DFT results

wurtzite CdTe
functional: revPBE
calculated E_gap: 0.7 eV
measured: CdTe (P63mc): band gap 1.47 eV (film, UV-Vis absorption)

trigonal Ga2CS (P3m1)
functional: PBEsol
lattice parameter c: 6.105 Å
crystallographic density D_x: 4.807 g/cm3